We ran PET-OMat-S (machine-learned potential) on Y3PdZn2 (P4/mmm) (remark: without LO-TO splitting) and found that its highest Γ-point phonon frequency is 163 cm⁻¹. We ran DFT (r2SCAN) on Cu2HgGeS4 (Ama2) and found that its volume is 20.3 Å³ per atom. In experiments on Cu2HgGeS4 (I-42m), the volume is 19.84 Å³/atom (diffraction). When Mn3Co4Al (Cmmm) (Cmmm ordering, 33% unlike pairs) is calculated with DFT (r2SCAN), the D(E) averaged from about 0.4 eV below to about 0.4 eV above E_F is 0.717 states/eV per atom, the spin polarization around the Fermi energy is 43.71 %, the maximum local spin moment is 3.032 Bohr magnetons and the ΔE vs. I4/mmm order is 8.380 meV atom⁻¹. When CuAl2PSe2 (I-4m2) is calculated with DFT-LDA (remark: doubtful), the electron effective mass m* is 0.25 mₑ. We ran DFT (PBEsol) on Cd4SSeTe2 (C2/m) and found that its volume is 23.8 Å³ per atom. We ran EAM (force field) on TiAg6Al5 (Cmmm) ((001) biaxial strain, ε = +0.5%) and found that its elastic strain energy is 0.222 meV atom⁻¹ and its mean in-plane stress σ_∥ (positive = tensile) is 0.418 GPa. When tetragonal YSi2 ((001) biaxial strain, ε = +3.6%) is calculated with DFT (r2SCAN) (remark: doubtful), the elastic strain energy is 3.521 meV atom⁻¹. We ran LC-ωPBE on BaAl2HfO6 (R-3) and found that its calculated E_g is 11.03 eV.